First-principles data

compound & symmetry & case & method & remark & result & measured \\
\hline
CdPd$_{7}$ & Fm-3m & +1.2% uniaxial strain along [110] & r²SCAN & - & mass density 11.55 g/cm³; ⟨d$_{NN}$⟩ 2.786 angstrom; smallest first-neighbour distance of palladium 2.786 angstrom; maximum first-shell bond length around palladium 2.823 angstrom; mean transverse normal strain -0.446 % & - \\
Al$_{3}$In$_{2}$As$_{3}$P$_{2}$ & R3m & +1% biaxial strain in the (0001) plane, other dimensions held & r²SCAN & - & computed minimum direct band gap 1.739 eV & - \\
TiS & P63/mmc & - & r²SCAN & - & cell parameter a 3.267 angstrom; cell parameter along the c axis 6.417 angstrom; mass density 4.476 g/cm³; ⟨d$_{NN}$⟩ 2.476 angstrom; mean bond length at the Ti site for 6-fold coordination 2.476 angstrom & a = 3.299, c = 6.38 Å (diffraction), density 4.46 g/cm³ \\
HfScY & I4mm & - & GGA-PBEsol & - & elastic modulus C$_{13}$ 49.24 GPa; elastic modulus C$_{33}$ 82.66 GPa; elastic modulus C$_{44}$ 40.71 GPa; ħω_p (directional average) 3.280 eV; bare in-plane plasma frequency ω$_{p}$,ab 3.577 eV; bare c-axis plasma frequency ω$_{p}$,c 2.585 eV & - \\
CsCl-type AlRh & - & -1% uniaxial strain along [110] & PET-OMat-S (machine-learned potential) & - & strain energy 1.052 meV per atom; uniaxial stress σ (positive in tension) -2.465 GPa & - \\
Ga$_{2}$Si$_{2}$O$_{7}$ & Fd-3m & - & HSE & - & computed minimum direct band gap 4.058 eV & - \\
Zn$_{2}$Pd$_{2}$La$_{4}$BC & I4/mmm & +2.4% uniaxial strain along [100], other dimensions held & MS0 & - & DOS near E$_{F}$ (about ±0.2 eV) 0.578 states/eV per atom & - \\
orthorhombic Cu$_{2}$GeSe$_{3}$ & Imm2 & -1% biaxial strain in the (010) plane & r²SCAN & - & computed VBM–CBM gap 0.00 eV & unstrained Cu2GeSe3 (Imm2): band gap 0.78 eV \\
AuCuIn$_{2}$ & Amm2 & - & r²SCAN & - & DOS near E$_{F}$ (about ±0.2 eV) 0.321 states/eV per atom & - \\
RuNb$_{4}$ & I4/m & - & optPBE-vdW & - & volume 17.2 A^3/atom & - \\
MgPdCuGe & F-43m & - & LDA & - & DOS near E$_{F}$ (about ±0.2 eV) 0.276 states/eV per atom; Fermi-surface average of v$_{F}$ 9.019 10⁵ m/s & - \\
TlRb$_{3}$Cl$_{4}$ & I4/mmm & - & GGA-PBEsol & - & lowest zone-centre optic mode frequency (negative when imaginary) 21.48 1/cm; direction-averaged optical dielectric constant 2.882; direction-averaged n(0) 1.698; birefringence (n$_{e}$ − n$_{o}$) -0.029 & - \\
Ga$_{2}$InBAs$_{3}$P & Cm & - & HSE & - & computed VBM–CBM gap 0.67 eV & - \\
AlInZn$_{3}$SeS$_{5}$ & R3 & - & optB88-vdW & - & conduction-band effective mass 0.22 m0 & - \\
TiTaSi & I4/mmm & - & HSE & - & volume 15.5 A^3/atom & - \\
Mo$_{3}$FeLa$_{2}$C$_{4}$ & C222 & - & MACE-MPA-0 (machine-learned potential) & - & volume 14.9 A^3/atom & - \\
MgAgAsS$_{4}$ & I-4 & - & mBJ & - & direction-averaged hole mass m$_{h}$ (harmonic mean) 1.738 m0 & - \\
AgScO & P4/nmm & on the lattice of LuAgO & PBEsol+SOC & - & DOS near E$_{F}$ (about ±0.2 eV) 0.304 states/eV per atom & - \\
Sn$_{4}$CoFe & I422 & - & LDA & - & magnetization M 0.13 μB per atom & - \\
PbCdTe$_{2}$ & R3m & - & GGA-PBEsol & doubtful & direction-averaged optical dielectric constant 9.594; direction-averaged n(0) 3.098 & - \\
TiIrSi & P-62m & - & optB88-vdW & - & volume 14.8 A^3/atom & - \\
Zn$_{4}$BeTe$_{5}$ & R3m & - & GGA-PBEsol & - & lowest zone-centre optic mode frequency (negative when imaginary) 31.32 1/cm; direction-averaged optical dielectric constant 8.698; isotropic average of the lattice thermal conductivity tensor at room temperature 16.27 W/(m·K); lattice thermal conductivity κ$_{⊥}$ (normal to c) at room temperature 17.45 W/(m·K); average lattice thermal conductivity of the isotopically pure crystal at room temperature 16.94 W/(m·K); direction-averaged n(0) 2.949 & - \\
Au$_{2}$TaMg & I4/mmm & - & r²SCAN & - & volume 17.5 A^3/atom & - \\
Ga$_{4}$InPAs$_{4}$ & Cm & - & PET-OMAD-S (machine-learned potential) & - & transverse elastic wave velocity in the polycrystal 2.580 km s⁻¹; Debye temperature from elastic constants 299.8 K & - \\